Task: estimate the HSE06 result for tetragonal Ga2GeTe (space group I-42d).
Answer: computed band gap 1.12 eV

Q: What does r2SCAN give for trigonal B4Hf3Sn2Ti (space group P3m1)?
A: The phonon-limited resistivity at 300 K along the best direction in r2SCAN is 7.99 μΩ cm, the ratio of the highest to the lowest resistivity by direction in r2SCAN is 1.82, the phonon-limited resistivity at 77 K by Ziman's formula in r2SCAN is 1.20 μΩ cm, the rise of the phonon-limited resistivity with temperature at 300 K in r2SCAN is 0.406 % per K, the Drude lifetime of the electrons at 300 K in r2SCAN is 22.2 fs and the plasma energy in r2SCAN is 4.84 eV.

Q: What does r2SCAN, at 300 K with vibrations give for cubic BiNi4Pb3Zr4 (space group P-43m)?
A: The volume at 300 K with vibrations by r2SCAN is 20.08 Å³ per atom.

Q: What does HSE06 give for orthorhombic ClGa2PS (space group Pmn2_1)?
A: The computed band gap is 3.15 eV.

Q: What does r2SCAN give for orthorhombic CrO4Zn (space group Cmcm)?
A: The density is 4.21 g/cm³, the energy above competing phases is -44 meV/atom and the cohesive energy is 4.49 eV/atom.

Q: What does LDA give for trigonal B7W2 (space group P-3m1)?
A: The reflectance at 58.4 nm by TDDFT is 40.9 %, the reflectance at 30.4 nm by TDDFT is 0.50 %, the depth of absorption at 58.4 nm by TDDFT is 6.5 nm and the depth of absorption at 30.4 nm by TDDFT is 31.3 nm.

Q: What does r2SCAN+rVV10 give for tetragonal Mg2RuY2 (space group I4/mmm)?
A: The density is 4.60 g/cm³, the energy above competing phases is -8 meV/atom, the cohesive energy is 4.04 eV/atom and the states at Fermi level is 0.47 per eV per atom.

Q: What does r2SCAN give for hexagonal B3LiRh6Si (space group P-6m2)?
A: The density is 9.11 g/cm³, the energy above competing phases is 158 meV/atom, the cohesive energy is 5.64 eV/atom and the states at Fermi level is 0.53 per eV per atom.

Q: What does HSE06 give for cubic Ga4S4Si (space group Pa-3)?
A: The computed band gap is 3.07 eV.

Task: estimate the r2SCAN, from the Fermi surface result for tetragonal Be2Ni2Ru (space group I4/mmm).
Answer: mean plasma frequency 6.26 eV

Q: What does r2SCAN give for monoclinic AsKSe2 (space group C2/c)?
A: The volume is 32.2 Å³ per atom.
Measurements on AsKSe2 (P1) find a volume of 30.79 Å³/atom (diffraction).

Task: estimate the r2SCAN result for orthorhombic Cl2OSe (space group Pmn2_1).
Answer: volume 26.6 Å³ per atom